Computed values

Within r2SCAN, ordered Ta₀.₅Nb₀.₅ [I4₁/amd, #141] is found to have a density of states within about 0.4 eV of the Fermi energy of 1.352 states/eV per atom. Measurements on CuF2 (monoclinic distorted rutile, P21/c) find an ordered moment of 0.75 μB (for Cu, neutron powder diffraction). Within BEEF-vdW, CuF₂ [Pa3̄, #205] is found to have a density of states within about 0.4 eV of the Fermi energy of 0.517 states/eV per atom, a spin polarization around the Fermi energy of -95.90 % and a largest local spin magnetic moment μ_spin of 0.716 Bohr magnetons. NiIrMo₂Si₂ [F4̄3m, #216] (at p = 4 GPa) was studied in PBEsol, where its density of states within about 0.4 eV of the Fermi energy equals 0.928 states/eV per atom. Within r2SCAN, La6Cu2ZnAg3 [I4mm] is found to have a density of states within about 0.4 eV of the Fermi energy of 0.958 states/eV per atom. Within r2SCAN-L, Y₃P₂Bi [P3̄m1, #164] (using the Y₃As₂Bi cell parameters) is found to have a density of states within about 0.4 eV of the Fermi energy of 0.210 states/eV per atom. Sn₂Pd₃Ni₃ [P2₁/m, #11] was studied in SG4, where its density of states within about 0.4 eV of the Fermi energy equals 0.696 states/eV per atom. Ir₄Fe₃Si [I4/mmm, #139] was studied in HISS, where its density of states within about 0.4 eV of the Fermi energy equals 0.249 states/eV per atom and its largest local spin magnetic moment μ_spin equals 3.759 Bohr magnetons. Within r2SCAN, BaY2Se3 [P-3m1] (P3m1 order with 17% unlike pairs) is found to have a density of states within about 0.4 eV of the Fermi energy of 0.392 states/eV per atom.